DFT results

Compound  Symmetry  System  measured  Functional  Result
Cl3 Cs2 F2 Zn1  Amm2, no. 38  under uniaxial strain of -0.5% in the [010] direction  -  r2SCAN  cell parameter a 4.303 angstrom; lattice parameter b 9.390 angstrom; cell length c 10.76 angstrom; mass density 3.632 g/cm^3; ⟨dNN⟩ 2.396 angstrom; smallest first-neighbour distance of zinc 1.933 angstrom
Al3 Cu1 Pt1 Ru1  Cmmm, no. 65  -  -  r2SCAN  cell parameter a 4.143 angstrom; lattice parameter b 12.47 angstrom; cell length c 12.57 angstrom; mass density 9.015 g/cm^3; ⟨dNN⟩ 2.538 angstrom
B1 Ga3 P4  P-4m2, no. 115  P-4m2-ordered  -  r2SCAN  cell parameter a 3.666 angstrom; cell length c 10.65 angstrom; mass density 3.988 g/cm^3; ⟨dNN⟩ 2.242 angstrom
BAl6P2As5  Imm2  +1% biaxial strain in the (001) plane  -  r2SCAN  cell parameter a 3.900 angstrom; lattice parameter b 3.909 angstrom; cell length c 38.67 angstrom; mass density 3.433 g/cm^3; ⟨dNN⟩ 2.377 angstrom; smallest first-neighbour distance of aluminum 2.374 angstrom
C18H8N4O2  C2/m, no. 12  -  a = 10.591, b = 16.035, c = 3.802 Å (296 K, X-ray diffraction, on the paper's own axes)  HSE06+D3  cell parameter a 10.42 angstrom; lattice parameter b 15.92 angstrom; cell length c 3.823 angstrom; mass density 1.644 g/cm^3; ⟨dNN⟩ 1.199 angstrom; ∠(a, c) of the conventional cell 95.83 deg
Mo2 Se6 V1  C2/m, no. 12  -  -  rev-vdW-DF2  cell parameter a 16.26 angstrom; lattice parameter b 3.293 angstrom; cell length c 7.525 angstrom; mass density 6.373 g/cm^3; ⟨dNN⟩ 2.495 angstrom; ∠(a, c) of the conventional cell 112.1 deg
Bi1 Ga1 S2  C2/c, no. 15  -  -  PBEsol  cell parameter a 16.52 angstrom; lattice parameter b 3.531 angstrom; cell length c 6.148 angstrom; mass density 6.411 g/cm^3; ⟨dNN⟩ 2.505 angstrom; ∠(a, c) of the conventional cell 97.88 deg
C8 Si5 Ti3  P3m1, no. 156  -  -  r2SCAN  cell parameter a 3.169 angstrom; cell length c 20.91 angstrom; mass density 3.470 g/cm^3; ⟨dNN⟩ 1.912 angstrom